compound; space group; system; theory; formation energy from the elements [eV per atom]; lab value
Mg3Ca2BaSi3; No. 129; -; PBE; -0.41; -
WSiO5; No. 9; -; r2SCAN+rVV10; -2.60; -
Cu4AuSc5O10; P63/mmc; -; HSE06; -2.49; -
Pb(AsF6)F3; P-1; -; optB86b-vdW; -2.01; -
CmRu2C2; No. 70; -; r²SCAN; -0.11; -
Lu2Co4B4C2H; Amm2; no spin; r²SCAN; -0.37; -
Be3RaO4; No. 1; -; r2SCAN+rVV10; -2.86; -
WNa2O4; No. 227; -; r²SCAN; -2.34; formation enthalpy = -1543.9 kJ/mol
AlBe2CuTe4; No. 121; -; HSE06+D3; -0.41; -
ZrLuF7; No. 18; -; r²SCAN; -4.18; -
Pb2BrF3; No. 164; -; r2SCAN+rVV10; -2.21; -
Tm2TeS2; No. 71; -; r2SCAN+rVV10; -2.15; -
rutile-type FeO2; -; -; r2SCAN+U; -1.27; -
ErCaNaF6; No. 143; -; r²SCAN; -4.12; -
PtIr3; No. 166; -; r²SCAN; 0.04; -
MgNi2Sn; Fm-3m; -; r²SCAN; -0.23; -
BiYF6; No. 31; -; r²SCAN; -3.54; -
Pd2AcBaP2; No. 4; -; r²SCAN; -1.17; -
Cu6La2Sr; No. 191; -; r²SCAN; -0.14; -
Mg3O4H2; No. 166; -; r²SCAN; -2.35; -
ThEuN2; No. 166; -; r²SCAN; -1.62; -
marcasite-type NiSe2; Pnnm; -; r2SCAN+rVV10; -0.34; NiSe2 (Pa-3): formation enthalpy = -115.5 kJ/mol (298.15 K, direct reaction calorimetry)
CoK2O2; No. 72; -; r2SCAN+U; -1.34; -
α-MgCl2; R-3m; -; r2SCAN+rVV10; -2.23; formation enthalpy = -153.28 kcal/mol (chloromagnesite)
YOCl; No. 166; -; r²SCAN; -3.44; YOCl (P4/nmm): formation enthalpy = -1005 kJ/mol (powder, 298 K, solution calorimetry in 4 N HCl)
Cd4OF6; P42/nmc; -; r²SCAN; -2.27; -
ottemannite Sn2S3; -; -; r2SCAN+rVV10; -0.52; formation enthalpy = -263.6 kJ/mol (orthorhombic, 298 K)
BaNaHO; No. 123; -; r²SCAN; -1.44; -
LiCsO; No. 129; -; r2SCAN+rVV10; -1.58; -
2H-CuGaO2; P63/mmc; -; r2SCAN+rVV10; -1.55; -
MnSrF6; No. 166; -; r²SCAN; -3.33; -
ZnMg2I6; No. 162; -; r2SCAN+rVV10; -1.00; -